Computed values

Measurements on PbTe (Fm-3m) find a refractive index of 5.48 (at 18520 nm) and an electronic permittivity of 33 (300 K). lead telluride (I4/mmm) was studied in r2SCAN+rVV10 shifted to the HSE06 gap, where its n(0) equals 4.12, its ε_inf equals 17.0, its index of refraction n for 589 nm light equals 7.23, its birefringence Δn at long wavelengths equals 0.819, its optical birefringence at 589 nm equals 3.704 and its absorption threshold for vertical transitions at α = 1 μm⁻¹ equals 1.73 eV.
C10H8N2O4 (P21) was studied in r2SCAN+rVV10 shifted to the HSE06 gap, where its n(0) equals 1.79, its ε_inf equals 3.21, its index of refraction n for 589 nm light equals 1.85, its birefringence Δn at long wavelengths equals 0.304, its optical birefringence at 589 nm equals 0.358 and its V_d equals 18.
BiCsGeS4 (P21/c) was studied in r2SCAN shifted to the HSE06 gap + SOC, where its n(0) equals 2.53, its ε_inf equals 6.41, its index of refraction n for 589 nm light equals 2.85, its birefringence Δn at long wavelengths equals 0.142, its optical birefringence at 589 nm equals 0.247 and its absorption threshold for vertical transitions at α = 1 μm⁻¹ equals 2.39 eV.
Sn2SrF6 (C2/c) was studied in r2SCAN shifted to the HSE06 gap, where its n(0) equals 1.74, its ε_inf equals 3.03, its index of refraction n for 589 nm light equals 1.79, its birefringence Δn at long wavelengths equals 0.052, its optical birefringence at 589 nm equals 0.062 and its V_d equals 23.
V2NdK3O8 (P21/m) was studied in r2SCAN shifted to the HSE06 gap, where its n(0) equals 1.85, its ε_inf equals 3.43, its index of refraction n for 589 nm light equals 1.89, its birefringence Δn at long wavelengths equals 0.019, its optical birefringence at 589 nm equals 0.020 and its V_d equals 31.
Rb2CuNiCl6 (I4/mmm) was studied in r2SCAN+U shifted to the HSE06 gap, where its n(0) equals 1.96, its ε_inf equals 3.86, its index of refraction n for 589 nm light equals 2.16, its birefringence Δn at long wavelengths equals 0.208, its optical birefringence at 589 nm equals 0.368 and its absorption threshold for vertical transitions at α = 1 μm⁻¹ equals 2.63 eV.
MgAg2F4 (Cmmm) was studied in r2SCAN shifted to the HSE06 gap, where its n(0) equals 1.56, its ε_inf equals 2.45, its index of refraction n for 589 nm light equals 1.59, its birefringence Δn at long wavelengths equals 0.054, its optical birefringence at 589 nm equals 0.059 and its V_d equals 36.
RuBrF3 (Cmmm) was studied in r2SCAN+rVV10 shifted to the HSE06 gap, where its n(0) equals 2.07, its ε_inf equals 4.28, its index of refraction n for 589 nm light equals 2.20, its birefringence Δn at long wavelengths equals 0.209, its optical birefringence at 589 nm equals 0.245 and its absorption threshold for vertical transitions at α = 1 μm⁻¹ equals 2.78 eV.
Within r2SCAN shifted to the HSE06 gap, GaSrGeH (P3m1) is found to have a n(0) of 3.50, an ε_inf of 12.3, an index of refraction n for 589 nm light of 4.29, a birefringence Δn at long wavelengths of 0.569, an optical birefringence at 589 nm of 0.697 and an absorption threshold for vertical transitions at α = 1 μm⁻¹ of 1.37 eV.
NbRb3F7 (Cm) was studied in r2SCAN shifted to the HSE06 gap, where its n(0) equals 1.45, its ε_inf equals 2.12, its index of refraction n for 589 nm light equals 1.47, its birefringence Δn at long wavelengths equals 0.007, its optical birefringence at 589 nm equals 0.011 and its absorption threshold for vertical transitions at α = 1 μm⁻¹ equals 4.66 eV.
Within r2SCAN shifted to the HSE06 gap, Be3YP3 (R-3) is found to have a n(0) of 3.23, an ε_inf of 10.5, an index of refraction n for 589 nm light of 4.05, a birefringence Δn at long wavelengths of 0.309, an optical birefringence at 589 nm of 0.702 and an absorption threshold for vertical transitions at α = 1 μm⁻¹ of 1.79 eV.
Within r2SCAN shifted to the HSE06 gap + SOC, BiCaSrSbO6 (P222) is found to have a n(0) of 2.12, an ε_inf of 4.51, an index of refraction n for 589 nm light of 2.21, a birefringence Δn at long wavelengths of 0.008, an optical birefringence at 589 nm of 0.008 and a V_d of 16.
Within r2SCAN+U+rVV10 shifted to the HSE06 gap, MoRbCl6 (C2/c) is found to have a n(0) of 2.25, an ε_inf of 5.05, an index of refraction n for 589 nm light of 2.78, a birefringence Δn at long wavelengths of 0.108, an optical birefringence at 589 nm of 0.387 and an absorption threshold for vertical transitions at α = 1 μm⁻¹ of 1.46 eV.
Within r2SCAN shifted to the HSE06 gap, ZnSnS2O8 (R-3) is found to have a n(0) of 1.85, an ε_inf of 3.44, an index of refraction n for 589 nm light of 1.88, a birefringence Δn at long wavelengths of 0.030, an optical birefringence at 589 nm of 0.032 and a V_d of 42.
Within r2SCAN+U shifted to the HSE06 gap, Mn6OF11 (Cm) is found to have a n(0) of 1.67, an ε_inf of 2.80, an index of refraction n for 589 nm light of 1.69, a birefringence Δn at long wavelengths of 0.227, an optical birefringence at 589 nm of 0.527 and an absorption threshold for vertical transitions at α = 1 μm⁻¹ of 1.99 eV.
Within r2SCAN shifted to the HSE06 gap + SOC, SrAt2 (P-3m1) is found to have a n(0) of 2.06, an ε_inf of 4.26, an index of refraction n for 589 nm light of 2.17, a birefringence Δn at long wavelengths of 0.016, an optical birefringence at 589 nm of 0.022 and a V_d of 12.
Within r2SCAN shifted to the HSE06 gap, ZnHgCs2F6 (Fm-3m) is found to have a n(0) of 1.64, an ε_inf of 2.70, an index of refraction n for 589 nm light of 1.66, a V_d of 45, an absorption threshold for vertical transitions at α = 1 μm⁻¹ of 4.98 eV and a calculated energy difference ΔE (absorption onset minus band gap) of 1.22 eV.
Within r2SCAN shifted to the HSE06 gap + SOC, BiAgRbF5 (C2/c) is found to have a n(0) of 1.62, an ε_inf of 2.62, an index of refraction n for 589 nm light of 1.65, a birefringence Δn at long wavelengths of 0.038, an optical birefringence at 589 nm of 0.042 and a V_d of 29.
Within r2SCAN+rVV10 shifted to the HSE06 gap, C4H2Ag2O4 (P21/c) is found to have a n(0) of 1.97, an ε_inf of 3.87, an index of refraction n for 589 nm light of 2.04, a birefringence Δn at long wavelengths of 0.201, an optical birefringence at 589 nm of 0.257 and a V_d of 14.
Measurements on ZnIn2Se4 (I-4) find an electronic permittivity of 6.84 (film, nanostructure, transmittance and reflectance). Within r2SCAN+rVV10 shifted to the HSE06 gap, zinc indium selenide (P3m1) is found to have a n(0) of 2.90, an ε_inf of 8.42, an index of refraction n for 589 nm light of 3.47, a birefringence Δn at long wavelengths of 0.227, an optical birefringence at 589 nm of 0.816 and an absorption threshold for vertical transitions at α = 1 μm⁻¹ of 0.78 eV.
Within r2SCAN+rVV10 shifted to the HSE06 gap, Rb2LiPS4 (P-1) is found to have a n(0) of 1.96, an ε_inf of 3.83, an index of refraction n for 589 nm light of 2.01, a birefringence Δn at long wavelengths of 0.010, an optical birefringence at 589 nm of 0.011 and a V_d of 24.
Within r2SCAN+U+rVV10 shifted to the HSE06 gap, VTl2Br5 (Cmcm) is found to have a n(0) of 2.13, an ε_inf of 4.53, an index of refraction n for 589 nm light of 2.30, a birefringence Δn at long wavelengths of 0.016, an optical birefringence at 589 nm of 0.077 and an absorption threshold for vertical transitions at α = 1 μm⁻¹ of 2.29 eV.
Within r2SCAN+rVV10 shifted to the HSE06 gap, TaOIBrCl (C2/m) is found to have a n(0) of 2.32, an ε_inf of 5.39, an index of refraction n for 589 nm light of 2.57, a birefringence Δn at long wavelengths of 0.347, an optical birefringence at 589 nm of 0.583 and an absorption threshold for vertical transitions at α = 1 μm⁻¹ of 2.55 eV.
Within r2SCAN+U shifted to the HSE06 gap, UGd3O7 (P-1) is found to have a n(0) of 2.04, an ε_inf of 4.17, an index of refraction n for 589 nm light of 2.08, a birefringence Δn at long wavelengths of 0.084, an optical birefringence at 589 nm of 0.088 and a V_d of 36.
C12H14Br2I4N2Pb (P21/c) was studied in r2SCAN shifted to the HSE06 gap + SOC, where its n(0) equals 2.04, its ε_inf equals 4.17, its index of refraction n for 589 nm light equals 2.24, its birefringence Δn at long wavelengths equals 0.212, its optical birefringence at 589 nm equals 0.182 and its absorption threshold for vertical transitions at α = 1 μm⁻¹ equals 2.11 eV.
Within r2SCAN+rVV10 shifted to the HSE06 gap, W3MoSe8 (P-6m2) is found to have a n(0) of 3.49, an ε_inf of 12.2, an index of refraction n for 589 nm light of 4.31, a birefringence Δn at long wavelengths of 0.690, an optical birefringence at 589 nm of 1.460 and an absorption threshold for vertical transitions at α = 1 μm⁻¹ of 1.91 eV.
Within r2SCAN shifted to the HSE06 gap, Ac2GeF8 (C2) is found to have a n(0) of 1.64, an ε_inf of 2.70, an index of refraction n for 589 nm light of 1.66, a birefringence Δn at long wavelengths of 0.023, an optical birefringence at 589 nm of 0.021 and a V_d of 57.
Within r2SCAN+rVV10 shifted to the HSE06 gap, C3H10Cl5Hg2N (P-1) is found to have a n(0) of 1.76, an ε_inf of 3.09, an index of refraction n for 589 nm light of 1.79, a birefringence Δn at long wavelengths of 0.128, an optical birefringence at 589 nm of 0.140 and a V_d of 29.
Within r2SCAN shifted to the HSE06 gap + SOC, C16H36I8N4O4Pb3 (P-1) is found to have a n(0) of 1.99, an ε_inf of 3.95, an index of refraction n for 589 nm light of 2.11, a birefringence Δn at long wavelengths of 0.162, an optical birefringence at 589 nm of 0.220 and a V_d of 8.7.
CoZnGeO4 (P4122) was studied in r2SCAN+U shifted to the HSE06 gap, where its n(0) equals 1.93, its ε_inf equals 3.73, its index of refraction n for 589 nm light equals 1.97, its birefringence Δn at long wavelengths equals 0.001, its optical birefringence at 589 nm equals 0.001 and its V_d equals 36.
Within r2SCAN shifted to the HSE06 gap, BiY3Li4S8 (R-3m) is found to have a n(0) of 2.46, an ε_inf of 6.03, an index of refraction n for 589 nm light of 2.60, a birefringence Δn at long wavelengths of 0.106, an optical birefringence at 589 nm of 0.132 and a V_d of 13.
C7H5BF2O3 (P21/c) was studied in r2SCAN+rVV10 shifted to the HSE06 gap, where its n(0) equals 1.76, its ε_inf equals 3.10, its index of refraction n for 589 nm light equals 1.83, its birefringence Δn at long wavelengths equals 0.480, its optical birefringence at 589 nm equals 0.566 and its V_d equals 14.